Computed values

compound & space group & system & method & remark & result & experimental value \\
\hline
Hf$_2$ZrN & Cmmm & - & MACE-MPA-0 (machine-learned potential) & - & energy of formation -0.92 eV/atom & - \\
FeSi & Pm-3m & +1% biaxial strain in the (111) plane & LAK & - & volume 10.5 Å³/atom & - \\
Sr2O5I & C2 & - & DFT (LDA) & doubtful: it includes the strain energy of another functional's geometry & energy of formation -2.11 eV/atom & - \\
Ga$_4$SnSb$_2$Te & I-42m & - & PET-OMAD-S (machine-learned potential) & - & shear modulus (Hill average) 24.00 GPa; Young's modulus (Hill average) 61.27 GPa; elastic constant C11 67.19 GPa; elastic constant C12 35.86 GPa; elastic constant C13 34.57 GPa; elastic constant C33 66.37 GPa & - \\
Cs2PdPt2Se4 & Fmmm & - & DFT-PBEsol & doubtful & static permittivity 10.8 & - \\
ε-bismuth oxide & - & +3% biaxial strain in the (100) plane & DFT (LDA) & - & volume 17.5 Å³/atom & unstrained Bi2O3 (Pccn): volume 17.62 Å³/atom (293 K, diffraction) \\
Nb$_2$Cr$_3$Mo & R-3m & - & DFT-r2SCAN & - & density 8.284 g/cm³; mean distance to the nearest neighbour 2.627 Å; lattice constant a 4.960 Å; lattice constant c 12.35 Å; mean distance from Cr to its 6 nearest neighbours 2.489 Å; mean distance from Mo to its 6 nearest neighbours 2.508 Å & - \\
MoRu$_3$Si$_2$ & P4/mmm & - & SG4 & - & density of states within about 0.2 eV of the Fermi level 0.418 states/eV per atom & - \\
SbInF$_6$ & R-3 & - & DFT-PBEsol & - & lowest optical phonon at the zone centre (negative if imaginary) 66.30 cm⁻¹ & - \\
Zn$_2$SnSiBiAs$_3$ & P1 & - & DFT-HSE06 & - & calculated smallest direct gap 0.650 eV & - \\
TiF$_2$Cl$_2$ & P2/c & at 4.5 GPa & HSE06+D3(BJ) & - & calculated smallest direct gap 4.005 eV & - \\
ordered TaW$_{0.5}$Mo$_{0.5}$As$_2$ & Amm2 & - & LAK & doubtful: it includes the strain energy of another functional's geometry & energy of formation -0.25 eV/atom & - \\